Simulation summary

formula & space group & system & functional & remark & result & measured \\
\hline
ordered Na0.5Li0.5S & No. 156 & (0001) biaxial strain, ε = +1% & TASK & doubtful & harmonic mean of the directional hole effective masses 1.389 m₀ & - \\
HfSSe & No. 12 & shear strain of +2.25% between the [010] and [001] directions & optB88-vdW & - & harmonic mean of the directional hole effective masses 0.272 m₀; strain energy Es 2.081 meV/atom; stress in shear 1.244 GPa & - \\
Ga2ScYO6 & No. 164 & - & DFT-PBEsol & - & harmonic mean of the directional hole effective masses 1.141 m₀ & - \\
titanium dioxide(B) & - & +2.4% biaxial strain parallel to (001), zero out-of-plane strain & AM05 & doubtful & harmonic mean of the directional hole effective masses 3.944 m₀ & unstrained TiO2 (anatase, I41/amd): hole mass 0.8 m_e (298 K) \\
ZnMg5S6 & No. 12 & -1% [100] uniaxial strain & DFT (r2SCAN) & - & harmonic mean of the directional hole effective masses 0.699 m₀; strain energy Es 0.762 meV/atom; uniaxial stress (tension positive) -1.410 GPa & - \\
NaGaTe2 & I4/mcm & at 1 GPa & DFT-PBE & doubtful: the gap is so narrow that the bands may be inverted & harmonic mean of the directional hole effective masses 0.460 m₀ & - \\
TlSbO3 & No. 148 & keeping the KSbO3 lattice & r2SCAN+rVV10 & doubtful & harmonic mean of the directional hole effective masses 2.269 m₀ & - \\
YTaO4 & P-4m2 & - & DFT-PBE & - & harmonic mean of the directional hole effective masses 1.405 m₀ & - \\
SnSe & - & sheet & DFT-PBEsol & - & harmonic mean of the directional hole effective masses 0.140 m₀ & - \\
MoW2S6 & - & two-dimensional crystal, +1.2% uniaxial strain along the shortest lattice vector & GFN1-xTB (tight binding) & - & harmonic mean of the directional hole effective masses 1.097 m₀; strain energy Es 1.335 meV/atom; uniaxial membrane stress (negative in compression) 1.157 N/m & - \\
HfSi2O6 & No. 21 & - & DFT-PBE & doubtful & harmonic mean of the directional hole effective masses 2.314 m₀ & - \\
NiTiSi & No. 216 & - & DFT-PBE & - & harmonic mean of the directional hole effective masses 1.127 m₀; Voigt–Reuss–Hill shear modulus 93.32 GPa; Hill-averaged Young's modulus 233.8 GPa; elastic stiffness coefficient c11 264.9 GPa; elastic stiffness coefficient c12 103.7 GPa & - \\
ordered W0.75Mo0.25Se2 & No. 25 & - & GLLB-SC & - & harmonic mean of the directional hole effective masses 0.967 m₀ & - \\
Hf2ZrS3Se3 & - & sheet, +0.5% uniaxial strain along a shortest lattice vector & DFT-PBEsol & - & harmonic mean of the directional hole effective masses 0.191 m₀; strain energy Es 0.198 meV/atom; uniaxial membrane stress (negative in compression) 0.370 N/m & - \\
AlB3N3P & No. 25 & under an applied pressure of 4.5 GPa & GFN1-xTB (tight binding) & doubtful & harmonic mean of the directional hole effective masses 0.502 m₀ & - \\
SnHfSi2O8 & No. 119 & - & DFT-PBE & - & harmonic mean of the directional hole effective masses 2.349 m₀; Voigt–Reuss–Hill shear modulus 94.14 GPa; Hill-averaged Young's modulus 243.8 GPa; elastic stiffness coefficient c11 362.4 GPa; elastic stiffness coefficient c12 52.83 GPa & - \\
Hf2SnSiO8 & I-4m2 & - & DFT-PBEsol & doubtful & harmonic mean of the directional hole effective masses 3.811 m₀ & - \\
ordered Mg0.75Zn0.25S & No. 12 & (010) biaxial strain, ε = +2.4% & DFT (r2SCAN) & - & harmonic mean of the directional hole effective masses 0.687 m₀; strain energy Es 10.43 meV/atom; ⟨σ∥⟩ (tension positive) 3.991 GPa & - \\
Ti2ZrHfO8 & No. 12 & - & vdW-DF2 & doubtful & harmonic mean of the directional hole effective masses 0.938 m₀ & - \\
CuLiCl2 & No. 166 & under an applied pressure of 12 GPa & DFT (r2SCAN) & - & harmonic mean of the directional hole effective masses 1.369 m₀ & - \\
Zn2MgO3 & No. 12 & -0.8% [100] uniaxial strain & DFT-PBEsol & doubtful & harmonic mean of the directional hole effective masses 1.236 m₀ & - \\
ZnHg2Te3 & No. 5 & (001) biaxial strain, ε = +1% & GLLB-SC & doubtful & harmonic mean of the directional hole effective masses 0.567 m₀ & - \\
Hf2SrBaO6 & No. 225 & - & WC & doubtful & harmonic mean of the directional hole effective masses 1.196 m₀ & - \\
ZrHfSi2O8 & No. 38 & - & GLLB-SC & - & harmonic mean of the directional hole effective masses 1.563 m₀ & - \\
InGaS2 & P-6m2 & - & DFT (LDA) & - & harmonic mean of the directional hole effective masses 0.288 m₀ & - \\
2H-tungsten diselenide & No. 194 & (0001) biaxial strain, ε = -3% & GLLB-SC & - & harmonic mean of the directional hole effective masses 0.561 m₀ & WSe2 (monolayer, P63/mmc): hole mass 0.45 m_e (monolayer, temperature dependence of Shubnikov-de Haas oscillation amplitude) \\
SnGeSi2O8 & Pmmm & - & DFT-PBEsol & - & harmonic mean of the directional hole effective masses 1.336 m₀ & - \\
ordered Cs0.5Rb0.5H & No. 166 & - & DFT-PBE & doubtful & harmonic mean of the directional hole effective masses 0.813 m₀ & - \\
Li8SiGeO8 & No. 38 & +1% [010] uniaxial strain & PBE+D3 & - & harmonic mean of the directional hole effective masses 2.748 m₀ & - \\
TiAl2SrO6 & No. 123 & keeping the SrAl2ZrO6 lattice & DFT-PBE & - & harmonic mean of the directional hole effective masses 0.640 m₀ & - \\
Ge2ZrHfO6 & No. 38 & - & DFT (r2SCAN) & - & harmonic mean of the directional hole effective masses 0.804 m₀ & - \\
anatase hafnium oxide & - & (001) biaxial strain, ε = +0.5% & DFT (r2SCAN) & doubtful & harmonic mean of the directional hole effective masses 1.744 m₀ & - \\